DFT results

| formula | space group | system | theory | remark | result | measured |
|---|---|---|---|---|---|---|
| cinnabar-type HgO | - | substitutional Cd impurity at the Hg site, 1 in 12 | HSE06+D3 | - | computed widest gap in the density of states around EF 2.245 eV; computed energy gap between occupied and unoccupied states 2.245 eV | undoped HgO (Pnma): band gap = 2.2 eV (at an unstated temperature) |
| hexagonal Na3P | P63/mmc | - | DFT (LDA) | - | computed widest gap in the density of states around EF 0.378 eV; computed energy gap between occupied and unoccupied states 0.378 eV | - |
| Ga₅Al₂As₇ | Imm2 | substitutional Zn impurity at the Ga site (site 3 of 3), 1 in 10 | hybrid DFT (HSE06) | - | computed widest gap in the density of states around EF 1.583 eV; computed energy gap between occupied and unoccupied states 0.000 eV | - |
| θ-Al2O3 | C2/m | - | B3LYP | - | computed widest gap in the density of states around EF 7.072 eV; computed energy gap between occupied and unoccupied states 7.072 eV | band gap = 7.4 eV (θ) |
| Ca₄Mg₃H₁₄ | P6̄2m | - | DFT (PBEsol) | - | computed widest gap in the density of states around EF 2.842 eV; computed energy gap between occupied and unoccupied states 2.842 eV | - |
| h-BN | - | - | DSH | - | computed widest gap in the density of states around EF 6.688 eV; computed energy gap between occupied and unoccupied states 6.688 eV | band gap = 6.4 eV (hexagonal, approximate) |
| hexagonal delafossite ScCuO₂ | - | - | TASK | - | computed widest gap in the density of states around EF 3.104 eV; computed energy gap between occupied and unoccupied states 3.104 eV | ScCuO2 (phase not stated): optical gap = 3.3 eV |
| ilmenite-type ZnSnO₃ | R3̄ | substitutional Pt impurity at the Zn site, 1 in 8 | r2SCANh | doubtful: the cell isn't fully relaxed | computed widest gap in the density of states around EF 1.220 eV; computed energy gap between occupied and unoccupied states 1.220 eV | undoped ZnSnO3 (R-3): band gap = 3.7 eV (powder, optical absorption) |
| Y₂C₃N₆ | P1̄ | substitutional Cr impurity at the Y site, 1 in 6 | DFT (PBEsol) | - | computed widest gap in the density of states around EF 1.055 eV; computed energy gap between occupied and unoccupied states 1.055 eV | - |
| HCoO2 | R-3m | neutral Co vacancy, 64-atom cell | hybrid DFT (HSE06) | doubtful: the cell's symmetry or starting geometry may have kept it from a lower structure | computed widest gap in the density of states around EF 2.178 eV; computed energy gap between occupied and unoccupied states 0.730 eV; highest spin magnetic moment among all atomic sites 0.298 μB | - |
| sulphotsumoite (Bi₃Te₂S) | - | - | B3PW91 | doubtful | computed widest gap in the density of states around EF 0.232 eV; computed energy gap between occupied and unoccupied states 0.232 eV | - |
| PbSi₂C₃ | P3m1 | - | hybrid DFT (HSE06) | - | computed widest gap in the density of states around EF 0.765 eV; computed energy gap between occupied and unoccupied states 0.765 eV | - |